Calculated properties

compound & symmetry & measured & functional & result \\
\hline
Ca3UN4 & I4/mmm & - & DFT (r2SCAN) & bulk modulus 125 GPa \\
alpha-LiAlO2 & - & LiAlO2 (P41212): formation enthalpy = -1190 kJ/mol (298 K, Kubaschewski's thermochemical tables) & DFT (r2SCAN) & formation energy -2.95 eV per atom \\
Ac3Pt8Au (10-11) & R3m & - & DFT (r2SCAN) & surface energy 1.32 J/m² \\
In2TeS4 & I4/m & - & r²SCAN+rVV10 & shear modulus 18 GPa; Young's modulus 45 GPa \\
LuPtP & P-6m2 & - & DFT (r2SCAN) & volume 18.2 Å³ per atom \\
Sc8C4N & R-3m & - & DFT (r2SCAN) & largest atomic moment 0.05 μB; magnetisation 0.06 T; size of the spin polarisation at Fermi level 52 % \\
AsPO5 & P212121 & - & hybrid DFT (HSE06) & calculated least direct gap 4.68 eV \\
K3SnTe3 & P21/c & - & hybrid DFT (HSE06) & calculated band gap 2.02 eV \\